dissociation of adsorbed ScCl into adsorbed Sc and adsorbed Cl on Al/Sc-terminated Al3Sc(111) / harmonic transition-state theory on optB88-vdW//rev-vdW-DF2 (remark: the same calculation in rev-vdW-DF2 missed its lab check on barriers; the saddle has no imaginary mode on a rigid slab) / log10 k_fwd (s⁻¹) at 200 °C 1.8 / log10 k_fwd (s⁻¹) at 300 °C 3.7 / log10 k_fwd (s⁻¹) at 400 °C 5.0 / common logarithm of the rate constant of the back reaction in s⁻¹ per site, at 300 °C and unit coverages 12.4
tetragonal P42/nmc Hf0.5Zr0.5O2 with Sm substituting 6.25% of the cation sites and charge-compensating vacancies on 1.56% of the O sites, stress-free, one quasi-random Hf15Zr15Sm2O63 cell / r2SCAN+rVV10 (remark: the tetragonal cell is distorted, and is tetragonal only on average) / effective coordination number of samarium 7.8 / mean bond length at Sm sites 2.373 Å / effective coordination number of hafnium 6.5 / mean bond length at Hf sites 2.125 Å / effective coordination number of zirconium 6.8 / mean bond length at Zr sites 2.158 Å
gas-phase reaction InCl2(OH) → InCl2 + OH / r2SCAN-D4//PBE0-D3(BJ) (remark: not checked against measurements) / DH_298 (bond dissociation enthalpy) 328.0 kJ/mol
the gas-phase dissociation CH2FCH=CH2 → allyl + F, parent molecule: 3-fluoropropene, allyl: allyl radical / CCSD(T)//ωB97X-D3(BJ) (remark: not checked against measurements) / bond dissociation energy (BDE) at 0 K 4.14 eV
amorphous In-Ga-Zn oxide (In:Ga:Zn = 1:3:6), O atom (neighbours Ga at 1.92 Å (which has 4 O), Zn at 2.02 Å (4 O), Zn at 2.02 Å (4 O), Zn at 2.11 Å (4 O); 2.99 Å from the defect) at interstitial H (charge -1; as H on metal; nearest metals Zn at 1.6 Å, Zn at 1.7 Å, Ga at 2.3 Å, Zn at 2.9 Å and Zn at 3.0 Å) / HSE06 on r2SCAN geometries (remark: such values missed their lab check; a learned potential made the glass; usually not the lowest form at this charge) / ¹⁷O quadrupole coupling constant (C_Q) 3.20 MHz / quadrupolar asymmetry parameter η_Q 0.84
Ta2La3N6 (space group #139) / DFT-r2SCAN / unit-cell parameter a 4.069 Å / unit-cell parameter c 20.191 Å [experiment: a = 4.067, c = 20.451 Å (293 K, diffraction)]
fluorinated In2O3(111) in the bixbyite structure, with 3.4 bridging F nm⁻², after replacing 3.4 O nm⁻² by 2 F each, reaction O(surface) + 2 HF(g) → 2 F(surface) + H2O(g), 1.78 nm² cell / r2SCAN+rVV10 (remark: not checked against measurements; a rebuilt layer, which a real surface needn't reach) / average reaction energy from zero to this coverage -1.51 eV / mean energy of reaction for raising the coverage from 2.3 per nm² to this value -1.40 eV
the aqueous equilibrium [YF(H2O)7]²⁺ ⇌ [YF(OH)(H2O)6]⁺ + H⁺ / ωB97M-V/SMD//B3LYP-D4 with 12 explicit outer waters (remark: this method missed its lab check; the method's mean absolute error on like measurements is 1.6 log units) / pK_a at 25 °C 6.9 / standard Gibbs free energy of reaction at 25 °C 39.2 kJ/mol